Calculated properties

TiGe2 in P6222
functional: DFT (r2SCAN)
cell volume per atom: 16 Å³/atom
lab value: TiGe2 (Fddd): volume 15.97 Å³/atom (diffraction)

Ho₂FeAl₈ in P4/mmm, #123
functional: DFT (r2SCAN)
cell volume per atom: 18 Å³/atom

CuAl3As2Te2 in P-4m2
functional: hybrid DFT (HSE06)
cell volume per atom: 25 Å³/atom

C14 ZrAl2 in P63/mmc
functional: DFT (r2SCAN)
cell volume per atom: 18 Å³/atom